{"formula": "alpha-berlinite aluminum phosphate", "measured": "AlPO4 (phase not stated): optical gap 8.1 eV", "xc": "PBE+D3(BJ)", "calculated bandgap [eV]": 5.80}
{"formula": "Ga2SbPAs2", "sg": "I-4m2", "xc": "DFT (PBEsol)", "calculated bandgap [eV]": 0.00}
{"formula": "Mg2SnGeO6", "sg": "R3", "xc": "HSEsol", "calculated bandgap [eV]": 4.26}
{"formula": "CdZnSeTe", "sg": "R3m, rhombohedral", "xc": "PBE0@PBE", "calculated bandgap [eV]": 2.25}
{"formula": "Ga2PAs", "sg": "P3m1, trigonal", "measured": "Ga2PAs (alloy, F-43m): band gap 2.0 eV (300 K)", "xc": "HSE03", "calculated bandgap [eV]": 1.34}
{"formula": "Ta3CN2", "sg": "Imm2, orthorhombic", "case": "[001], [100] shear strain component = +2.25%", "xc": "DFT (PBEsol)", "calculated bandgap [eV]": 0.00}
{"formula": "Sn3SiO8", "sg": "C2, monoclinic", "case": "keeping the SiGe3O8 lattice", "xc": "DFT (PBEsol)", "calculated bandgap [eV]": 1.99}
{"formula": "La2ScAlO6", "sg": "P4/mmm", "xc": "HSEsol", "calculated bandgap [eV]": 4.22}